Computed values

Calculations on Tl3GeTe3 (P-1, triclinic) with r2SCAN+rVV10 yield an elongation of the Wulff shape of 1.03, an equilibrium crystal shape (ECS) flatness of 1.079, an area fraction of the dominant facet family in the Wulff shape of 19 %, an average surface energy of the equilibrium crystal shape of 0.26 J/m^2, a nanoparticle formation energy (size 5 nm) of -0.211 eV atom⁻¹ and a sphericity Ψ of the equilibrium particle shape of 0.92.
Calculations on the point defect P_{i} in BiTa7O19 (P-6c2, hexagonal) with the study of a defect (r2SCAN, against HSE06's band edges) yield a formation energy of the defect with the Fermi level at mid-gap, under growth conditions that favour it of 2.03 eV and a ΔEf of the interstitial (EF at mid-gap, μ of the pure element) of -0.51 eV.
With r2SCAN, we obtain for GdSb2O4I (P4/mmm) a net spin moment of 0.00 μ_B/atom.
Calculations on Cu2GeTe2Se (Imm2, orthorhombic) with r2SCAN (remark: −2.01 eV on another face) yield a r2SCAN adsorption energy of O relative to that of OOH of -2.33 eV.
Calculations on RbPdCd3 (Imma, orthorhombic) with r2SCAN+rVV10 yield a net spin moment of 0.00 μ_B/atom.
With r2SCANh, we obtain for Ag24Sb7CS32 (Cm) a calculated band gap of 0.00 eV.
With a hybrid's calculation of manganese's light (HSE06 ΔSCF on r2SCAN+U's structure, scaled to measurement), we obtain for Cs4Mg3Cl10 (Cmce, orthorhombic) a Mn²⁺ photoluminescence (PL) energy of 2.009 eV.
Calculations on Y2Ir3Ge5 (Ibam, orthorhombic) with r2SCAN yield a calculated band gap of 0.00 eV. Measurements on it find a band gap of 0 eV (a metal, no gap).
With r2SCAN, we obtain for Co3Ga2Al2 (R-3m, rhombohedral) an average volume per atom of 12.9 Å³/atom.
With r2SCAN+U, we obtain for FeAl7W8O32 (Cm, monoclinic) a volumetric mass density of 7.69 g/cm3 and an E_hull (compound itself excluded from the hull) of 15 meV atom⁻¹.
With r2SCAN+rVV10, we obtain for BiSnO2Br (I4mm, tetragonal) a net spin moment of 0.00 μ_B/atom.
With r2SCAN+rVV10, we obtain for Ca4ZnO5 (R-3m) a shear modulus of 61 GPa and an E-modulus of 159 GPa.
With r2SCAN, we obtain for wurtzite-derived zinc silicon nitride a vertical energy gap from the conduction band edge to the next band up of 2.28 eV, a minimum energy spacing between the highest and second-highest valence bands near the band edge of 0.00 eV, a lowest hole effective mass in any crystal direction of 0.60 m_0, a mh* along the heaviest direction of 4.42 m_0, an abs(Ev↑ − Ev↓) of 0.00 eV and an energy separation between the highest and second-highest valence bands at the VBM k-point of 0.00 eV.
With r2SCAN, we obtain for cristobalite-type boron arsenate a volumetric mass density of 3.63 g/cm3, an E_hull (compound itself excluded from the hull) of -60 meV atom⁻¹ and a cohesive energy of 5.23 eV atom⁻¹. As measured, it has a density of 3.64 g/cm³ (tetragonal, 298 K).
With r2SCAN+rVV10, we obtain for the Zr2NiAl3(02-21) surface (R-3m, rhombohedral) a work function φ of 4.01 eV.
With r2SCAN, we obtain for CeNi2Si2 (I4/mmm, tetragonal) a shear modulus of 72 GPa and an E-modulus of 184 GPa.